Calculated properties

1. r-boron nitride, two-dimensional (2D) nanosheet, 3 layers: PBEsol (remark: doubtful) E_vac − E_VBM 5.95 eV
2. orthorhombic AgCl2Cs: PBE mean atomic volume 31.4 Å³ per atom; vs expt.: volume = 29.84 Å³/atom (diffraction)
3. CsLiS(11-20) surface (No. 194), 6.4 Å film: HSE06@PBE E_vac − E_CBM 1.56 eV
4. ordered Sn0.5Ge0.5Se (No. 26), two-dimensional (2D) nanosheet, 2 layers: PBE (remark: doubtful) E_vac − E_CBM 3.28 eV
5. AgF6GeK (No. 216), Sb substituting for Ge, 1 in 4: PBE+D3(BJ) net spin magnetisation per cell 1 Bohr magnetons, maximum atom-resolved spin moment 0.423 Bohr magnetons
6. CdMg2O4Zn (No. 8): PBE lowest optical phonon frequency at Γ (imaginary shown as negative) 78.13 cm-1
7. In2Al3As4Sb (Cm): PBE mean atomic volume 27.2 Å³ per atom
8. PdSn(001) surface (No. 62), 12.6 Å film: rev-vdW-DF2 average DOS within approximately ±0.2 eV of the Fermi level 0.491 states/eV per atom
9. tricopper silicide (Cu3Si) (No. 139), (100)-oriented surface, 7.2 Å film: PBE average DOS within approximately ±0.2 eV of the Fermi level 0.253 states/eV per atom
10. ordered Zr0.5Ti0.5N(11-20) surface (No. 187), 6.1 Å film: PBE work function φ 3.40 eV
11. Cs2AgBiI6 (Fm-3m): PBEsol average ε∞ 7.394, long-wavelength index of refraction (isotropic average) 2.719, refractive index difference ne − no 0.000
12. indium monosulfide (InS) (No. 194), Zn substituting for In, 1 in 16: PBE+D3(BJ) length of lattice vector a 3.871 Å, unit-cell parameter c 15.89 Å, ⟨d⟩ from the doped site to its 4 NNs 2.430 Å, relative change in mean atomic volume -1.696 %